DFT results

- K2BiAsSnS6 (P3), +3% equibiaxial strain in (0001): r²SCAN electron effective mass 0.70 m_e
- Ag5Cl4Br (I4/mmm): r²SCAN electron effective mass 0.27 m_e
- rock-salt silver(I) chloride (Fm-3m), +0.5% equibiaxial strain in (001): DFT-LDA electron effective mass 0.25 m_e [experiment: unstrained AgCl (Fm-3m): electron mass 0.302 m_e]
- Pb2ZrTiO6 (P4/mmm): GGA-PBEsol electron effective mass 0.27 m_e
- ordered Hf0.5Zr0.5S2 (P3m1): LDA+SOC electron effective mass 0.67 m_e
- Zn4HfSiO8 (I-4): GGA-PBEsol electron effective mass 0.33 m_e
- Rb4SnS4 (P-43m): DFT-LDA electron effective mass 0.44 m_e
- KSrCO3F (P-6m2), +1.5% uniaxial deformation along [0001], cell otherwise fixed: r²SCAN electron effective mass 0.61 m_e